Y-V-Ga compound YV2Ga2 in I4/mmm, at 15 GPa / HSE06 hybrid DFT / mean atomic volume 16 Å³/atom
PbCs2I2At2 in I4/mmm, at 1.5 GPa / r2SCAN+SOC / mean atomic volume 51 Å³/atom
HgTl in Pm-3m / PET-OMAD-S (machine-learned potential) / mean atomic volume 27 Å³/atom [experimental value: volume 25.64 Å³/atom (diffraction)]
CdSrBaB2O6 in Cm / DFT (PBEsol) / mean atomic volume 13 Å³/atom
Al5P3As2 in Imm2 / PET-MAD-S 1.6+D3(BJ) (machine-learned potential) / mean atomic volume 21 Å³/atom
GeIBr2 in C2/m, at 6 GPa / rVV10 / mean atomic volume 29 Å³/atom
silver aluminum sulfide in P3m1 / DFT-LDA / mean atomic volume 17 Å³/atom [experimental value: volume 18.14 Å³/atom (diffraction)]
calcium titanate-type magnesium aluminate / PBE0-1/3 / mean atomic volume 8 Å³/atom [experimental value: MgAl2O4 (Fd-3m): volume 9.45 Å³/atom (diffraction)]
rocksalt lead selenide in Fm-3m, biaxially strained by +2.4% in the (110) plane / GFN1-xTB (tight binding) / mean atomic volume 27 Å³/atom [experimental value: unstrained PbSe (Fm-3m): volume 28.67 Å³/atom (298 K, diffraction)]
Pt2ZnAl in P4/mmm / AM05 / mean atomic volume 14 Å³/atom
AlGa3As2Sb2 in Pmm2 / SCAN+rVV10 / mean atomic volume 26 Å³/atom
zirconium gallium germanide Zr6GaGe in P-6m2 / vdW-DF-cx / mean atomic volume 20 Å³/atom